First-principles data

PBEsol predicts that In5GaP4Sb2 in Cm has a calculated band gap of 0.00 eV.
HSE06 gives the (100) face of CoGaMn in I4mm, no. 107 (7.4 Å film) a calculated band gap of 0.00 eV.
WC gives the (100) face of Pt3Rh in I4/mmm, no. 139 (9.7 Å film) a calculated band gap of 0.00 eV.
HISS gives a (110) film of Rb2TeO2F4 (about 10 Å thick ({10-10} on the underlying hexagonal axes), with K for the outermost Rb) a calculated band gap of 6.09 eV.
HISS predicts that the (11-20) face of Ag2GaSc4Zn in R-3m, no. 166 (4.7 Å film) has a calculated band gap of 0.00 eV.
r2SCAN predicts that Cd2S3Sn4Te3 in Amm2, no. 38 has a calculated band gap of 0.00 eV.
r2SCAN gives Ti4RhAg in P4/mmm a calculated band gap of 0.00 eV.
SG4 predicts that Ag2Mg3Y2 in C2/m, no. 12 has a calculated band gap of 0.00 eV.
HSE06 gives the (001) surface of Y6Rh5Ga in Immm (21.7 Å film) a calculated band gap of 0.00 eV.
HSEsol predicts that NbVO5 in P4/nmm has a calculated band gap of 3.06 eV.
HSE12s predicts that the (001) face of Pb2S3Sn in Immm, no. 71 (6.2 Å film) has a calculated band gap of 0.00 eV.
HSE03 predicts that the (001) face of Ge2NiY in Cmcm, no. 63 (6.2 Å film) has a calculated band gap of 0.00 eV.
PBEsol gives Cu2ZnPbS4 in Pmn21 a calculated band gap of 0.00 eV.
r2SCAN gives the (110) face of CHf2N2Nb in I4mm, no. 107 (6.7 Å film) a calculated band gap of 0.00 eV.
GW (G0W0@PBEsol) gives K4SnPbSe2Te2 in Pm a calculated band gap of 1.78 eV.
HISS predicts that the (101) face of tetragonal GdNbO4 (9.4 Å film) (remark: doubtful: the cells may differ in a second way, such as a distortion that only some of them made, so their differences needn't come from the stated change) has a calculated band gap of 5.87 eV. In experiments on GdNbO4 (C2/c), the optical gap is 4.93 eV (from a fit that allows for excitons, at an unstated temperature, by diffuse reflectance, on a powder).